Calculated properties

| compound | symmetry | system | method | remark | result | experiment |
|---|---|---|---|---|---|---|
| In3PAs2 | P3m1 | - | GGA-PBEsol | doubtful | VRH shear modulus G 25.20 GPa; isotropic Young's modulus in the Voigt–Reuss–Hill (VRH) scheme 66.13 GPa; elastic constant C11 96.49 GPa; elastic constant C12 46.89 GPa; elastic constant C13 33.57 GPa; elastic constant C33 106.8 GPa | - |
| In2GaSb3 | Imm2 | - | PET-MAD-S 1.6 (machine-learned potential) | - | VRH shear modulus G 23.22 GPa; isotropic Young's modulus in the Voigt–Reuss–Hill (VRH) scheme 59.22 GPa; νH 0.275; calculated Vickers hardness (empirical relation) 3.506 GPa; longitudinal wave speed cL in a polycrystal 3.657 km s⁻¹; transverse sound velocity vt of the polycrystalline aggregate 2.037 km s⁻¹ | - |
| Co6Pd | P-3m1 | - | PET-OMat-S (machine-learned potential) | - | VRH shear modulus G 86.11 GPa; isotropic Young's modulus in the Voigt–Reuss–Hill (VRH) scheme 221.2 GPa; elastic constant C11 302.9 GPa; elastic constant C12 124.7 GPa; elastic constant C13 91.72 GPa; elastic constant C33 319.4 GPa | - |
| ZnO | R-3m | on the lattice of NiO | GGA-PBEsol | - | VRH shear modulus G 95.48 GPa; isotropic Young's modulus in the Voigt–Reuss–Hill (VRH) scheme 259.1 GPa; elastic constant C11 422.0 GPa; elastic constant C12 234.6 GPa; elastic constant C13 246.7 GPa; elastic constant C33 408.1 GPa | unstrained ZnO (P63mc): shear modulus 45.6 GPa (polycrystal, 298 K), Young's modulus 119 GPa (ceramic, 298 K, 0.5% porosity) |
| K2TaSbO6 | P4/mmm | - | GGA-PBEsol | - | VRH shear modulus G 124.1 GPa; isotropic Young's modulus in the Voigt–Reuss–Hill (VRH) scheme 302.8 GPa; νH 0.220; longitudinal wave speed cL in a polycrystal 7.413 km s⁻¹; transverse sound velocity vt of the polycrystalline aggregate 4.441 km s⁻¹ | - |
| Te | P3121 | - | r²SCAN | - | VRH shear modulus G 11.98 GPa; isotropic Young's modulus in the Voigt–Reuss–Hill (VRH) scheme 29.18 GPa; elastic constant C11 22.08 GPa; elastic constant C12 5.66 GPa; elastic constant C13 17.85 GPa | shear modulus 16.7 GPa (polycrystal, 298 K), Young's modulus 41 GPa, C11 32.7 GPa (trigonal, single crystal), C12 8.45 GPa (single crystal), C13 26 GPa |
| L12 NbRu3 | Pm-3m | - | CHGNet 0.3.0 (machine-learned potential) | - | VRH shear modulus G 17.32 GPa; isotropic Young's modulus in the Voigt–Reuss–Hill (VRH) scheme 50.72 GPa; elastic constant C11 240.6 GPa; elastic constant C12 236.4 GPa; elastic constant C44 48.29 GPa; νH 0.465 | - |
| Cs2PbF6 | Fm-3m | at the lattice parameters of Cs2GeF6 | GGA-PBE | - | VRH shear modulus G 5.42 GPa; isotropic Young's modulus in the Voigt–Reuss–Hill (VRH) scheme 14.84 GPa; elastic constant C11 25.64 GPa; elastic constant C12 15.68 GPa; elastic constant C44 5.73 GPa | - |